Calculated properties

According to HSE, BaCaHfTiO6 (I-4) (under biaxial strain of -4.5% in the (001) plane) has a calculated energy band gap of 4.80 eV.
At the RPBE level, Ba2TiSnO6 (P4/mmm) shows a calculated energy band gap of 2.24 eV.
According to HSE06@PBE, Al3Ga3As4P2 (Cm) has a calculated energy band gap of 2.09 eV.
At the GGA-PBE level, Y2CoGa8 (P4/mmm) ([001] axis strained uniaxially by -2%) shows a calculated energy band gap of 0.00 eV.
At the GGA-PBE level, Ga2AlNBi2 (I-4m2) shows a calculated energy band gap of 0.00 eV.
At the GGA-PBE level, Mg2Zn2SeTe3 (Pmm2) (+5.4% [001]/[010] shear strain) shows a calculated energy band gap of 1.24 eV.
According to revPBE, Au4PbSnP4 (Amm2) (under biaxial strain of -2.25% in the (001) plane) has a calculated energy band gap of 0.00 eV.
At the DFT-LDA level, Nb3AsP2 (C2) (+1.6% biaxial strain in the (001) plane) shows a calculated energy band gap of 0.00 eV.
According to HSE, cesium sulfide (Cs2S) (Fm-3m) has a calculated energy band gap of 2.76 eV.
According to PW91+SOC, B2 PdMn (under biaxial strain of +3% in the (110) plane) has a calculated energy band gap of 0.00 eV. When unstrained PdMn (P4/mmm) is measured, the band gap is 0 eV (metallic, no gap).
According to GGA-PBE, V4AlC3 MAX phase (P6_3/mmc) has a calculated energy band gap of 0.00 eV.
According to r²SCAN, Si2GeO6 (C2) ([010] axis strained uniaxially by +0.5%) has a calculated energy band gap of 5.30 eV.
According to HSE, a sheet of SnSe2 (on the lattice of SnS2) has a calculated energy band gap of 1.19 eV.
At the GGA-PBE level, ScTiTaO6 (P4_2nm) (lattice fixed to that of AlTiTaO6) shows a calculated energy band gap of 2.59 eV.
At the r²SCAN+D3(BJ) level, a sheet of Sb2SSeI2 (in-plane strain: -1.5%, biaxial) shows a calculated energy band gap of 1.98 eV.
At the GGA-PBE level, yttrium orthoaluminate (YAlO3) (R3) shows a calculated energy band gap of 4.16 eV.
At the GGA-PBE level, Ba2ZrTiO6 (P4/mmm) shows a calculated energy band gap of 2.26 eV. In the lab, Ba2ZrTiO6 (alloy, Pm-3m) shows a band gap of 3.3 eV (diffuse reflectance).
According to DFT-LDA, LaSbTe4 (P-6m2) has a calculated energy band gap of 0.00 eV.
According to DFT-LDA, Ag2In (Pmm2) (under biaxial strain of +2.4% in the (100) plane) has a calculated energy band gap of 0.00 eV.
At the HSE06@PBE level, MgSbF5 (P21/c) (+1.6% biaxial strain in the (010) plane) shows a calculated energy band gap of 5.64 eV.
According to vdW-DF-C09, oxygen (O) (P3_221) has a calculated energy band gap of 3.60 eV.
According to MS2, Si3Ge5 (P3m1) has a calculated energy band gap of 0.63 eV.
At the GGA-PBEsol level, Mn2Fe4CdGe (R-3m) shows a calculated energy band gap of 0.00 eV.
According to RPBE, ZrPtSi4 (Amm2) (P = 12 GPa) has a calculated energy band gap of 0.00 eV.